Computed values

Compound; Symmetry; Case; Functional; Remark; Theoretical least direct gap [eV]; measured
triclinic K₂Mn(SO₄)₂·2H₂O; P-1, triclinic; -; HSEsol; -; 5.91; -
cubic Sr(NO₃)₂ (strontium nitrate); Pa-3, cubic; -; HSEsol; -; 6.00; -
LiGaO2; Pna21; -; PBE0; -; 5.81; band gap 5.6 eV (orthorhombic)
monoclinic KPb₂Cl₅ (potassium lead chloride); P2₁/c, monoclinic; on the r2SCAN+rVV10 structure; LC-ωPBE; it relaxed far from the starting structure; 9.60; band gap 4.79 eV (monoclinic)
rock-salt SmTe; Fm-3m; 4f electrons in the valence; B3LYP; -; 1.39; band gap 0.65 eV
SnNb2O6; C2/c; -; hybrid DFT (HSE06); -; 2.77; -
defect chalcopyrite HgIn2Te4; I-4; -; hybrid DFT (HSE06); -; 1.31; band gap 0.86 eV (defect chalcopyrite, 298 K, structure assignment uncertain)
CsGeB3O7; Pna21; -; vdW-DF2; -; 4.09; band gap 5.76 eV
zinc aluminate spinel; Fd-3m, cubic; on the r2SCAN structure; HSE06 with spin-orbit coupling; -; 5.99; -
FeGa3; P42/mnm; -; vdW-DF2; -; 0.69; -
orthorhombic Li₂GeO₃ (lithium metagermanate); Cmc2₁, orthorhombic; -; r²SCAN+D3; -; 4.62; optical gap 6.0 eV
rock-salt lithium bromide; -; -; LAK; -; 6.20; optical gap 7.2 eV (lowest absorption peak)